First-principles data

Crystal, Symmetry, System, lab value, Method, Remark, Result
La2ScAlO6, P4/mmm, at 6 GPa, -, MACE-MPA-0 (machine-learned potential), -, mean atomic volume 12 Å³/atom
orthorhombic TaCoB2, Pnma, -, -, DFT (PBE), -, magnetic moment per atom 0.0 Bohr magnetons per atom
wurtzite CdSe, P63mc, -, band gap = 1.74 eV (hexagonal), mBJ, -, calculated energy gap 2.0 eV
tetragonal WSe3 (tungsten triselenide), P4/nmm, -, -, DFT (PBE), doubtful, cell parameter along the c axis 6.636 Å
monoclinic NaInCl4 (sodium tetrachloroindate), C2/m, -, -, PBE+D3(BJ), doubtful, directionally averaged hole effective mass (harmonic mean) 1.553 m0
Zn4S3Se, R3m, -, -, DFT (PBE), -, static relative permittivity 10
monoclinic InGa2N3, Cm, +1.5% biaxial strain in the (001) plane, -, DFT (PBEsol), -, maximum first-shell N–neighbour separation r_max 2.162 Å; perpendicular strain ε_⊥ along the (001) normal -0.875 %
CdI2-type magnesium iodide, -, -, -, GW (G0W0 from PBE), -, calculated direct band gap 5.429 eV
rhombohedral SbFeNi2O6, R3, "+2% biaxial strain in the (0001) plane, other dimensions held", -, PET-OMat-S (machine-learned potential), -, strain energy per atom 10.96 meV atom⁻¹; average in-plane stress (tensile positive) 7.717 GPa
tetragonal LiAg2AsO4, I-42m, -, -, SevenNet-l3i5 (machine-learned potential), -, K_0 64 GPa
layered perovskite potassium tetrafluoromanganate(II), -, -, -, DFT (PBEsol), -, enthalpy of formation -2.6 eV per atom
tetragonal Hf3Nb2O10, I4/mmm, +1.2% biaxial strain in the (001) plane, -, PET-MAD-S 1.6 (machine-learned potential), -, strain energy per atom 5.959 meV atom⁻¹; average in-plane stress (tensile positive) 7.405 GPa
NiAgIn4, I422, +0.5% biaxial strain in the (001) plane, -, r2SCAN meta-GGA, -, mean atomic volume 20 Å³/atom
tetragonal La2NiTiO6, P4/mmm, at 6 GPa, -, DFT (PBEsol), -, magnetic moment per atom 0.0 Bohr magnetons per atom
elpasolite Cs2KInF6, Fm-3m, -, -, DFT (PBE), -, electron effective mass m* 0.57 m0
MgZnO2, P4/mmm, "-4.5% uniaxial strain along [100], other dimensions held", "MgZnO2 (alloy, P63mc): band gap = 4.5 eV (film)", PBE+D3, -, calculated direct band gap 2.894 eV